According to GGA-PBEsol, ZnIn2S4 (zinc thioindate) (space group Aem2) has a volume per atom of 23.3 Å^3/atom. In the lab, ZnIn2S4 (R3m) shows a volume of 22.90 Å³/atom (diffraction).

According to SevenNet-0 (machine-learned potential), ordered Mg0.75Zn0.25O (space group Cmmm) has a volume per atom of 9.8 Å^3/atom.

At the LAK level, ordered TaGe0.5Si1.5 (space group Amm2) (in the unit cell of W2GeSi3) shows a density of states N(E) averaged over approximately E_F ± 0.2 eV of 0.242 states/eV per atom.

At the GGA-PBEsol level, MgLa2S4 (space group Fd-3m) shows a lowest zone-centre optic mode frequency (negative when imaginary) of 23.42 cm-1, a ⟨ε_∞⟩ of 5.511, a direction-averaged n(0) of 2.348 and an optical anisotropy Δn (n_e − n_o) of 0.000.